| compound | symmetry | method | atomic volume [A^3/atom] | measured |
|---|---|---|---|---|
| Ba3SrZr2Nb2O12 | R-3 | DFT-r2SCAN | 14.9 | - |
| ordered In0.75Al0.25As | Amm2 | DFT-HSE06 | 27.0 | - |
| Y3IrO6 | P21/c | DFT-HSE06 | 12.6 | - |
| NiMnO3 | R3c | DFT-HSE06 | 9.3 | - |
| Be24C9N4 | I4/m | DFT-r2SCAN | 6.8 | - |
| Sr3Cu2Sn2P4 | R-3m | r²SCAN+rVV10 | 22.9 | - |
| Zn5Al18O32 | R3m | DFT-HSE06 | 9.3 | - |
| TiRe2FeAl2 | C2/m | DFT-r2SCAN | 14.2 | - |
| BiO(NO3) | Pcca | optB86b-vdW | 12.6 | - |
| Ga2GeO5 | P6/m | DFT-r2SCAN | 13.1 | - |
| KPt3 | Pm-3m | DFT-r2SCAN | 17.4 | - |
| La2LuZr4S10 | C2/m | DFT-r2SCAN | 21.5 | - |
| BaPbS2 | P2_1/c | r²SCAN+rVV10 | 30.4 | - |
| ordered Ga0.5Al0.5Te | R3m | DFT-r2SCAN | 32.2 | - |
| Rh2In2Sn | P-4c2 | DFT-r2SCAN | 19.2 | - |
| LiHgZnInSe2S2 | P1 | r²SCAN+rVV10 | 23.9 | - |
| Cm2MoO6 | C2/c | r²SCAN+U | 13.8 | - |
| NbW2SeS4Cl | R3m | r²SCAN+rVV10 | 18.9 | - |
| TlCuZn6Be6S14 | R3 | DFT-r2SCAN | 17.6 | - |
| Ni2Al2O2(AsO3)(AsO4) | P2_1/m | r²SCAN+U | 11.2 | - |
| Al3C | R-3m | DFT-r2SCAN | 13.3 | - |
| Pd13Te3 | Fd-3m | DFT-r2SCAN | 16.3 | volume 15.88 Å³/atom (diffraction) |
| TiCd3 | P-6m2 | r²SCAN+rVV10 | 19.8 | - |
| LaBiIn2S6 | Pmn2_1 | r²SCAN+rVV10 | 23.9 | - |
| Li8Sn11RuBr32 | P1 | HSEsol | 29.4 | - |
| V4Pd2C3 | R-3m | DFT-r2SCAN | 10.9 | - |
| La2Cu(SeO3)4 | P2_1/c | r²SCAN+U+rVV10 | 15.4 | - |
| SrRu2Ge2 | I4/mmm | DFT-r2SCAN | 19.3 | - |
| VSi2 | I4/mmm | DFT-r2SCAN | 12.6 | VSi2 (P6422): volume 12.82 Å³/atom (diffraction) |
| W9FeAl | P4/nmm | DFT-r2SCAN | 15.4 | - |
| GeSO4 | Pnma | DFT-HSE06 | 15.1 | - |
| GeSiS3 | P-1 | r²SCAN+rVV10 | 23.6 | - |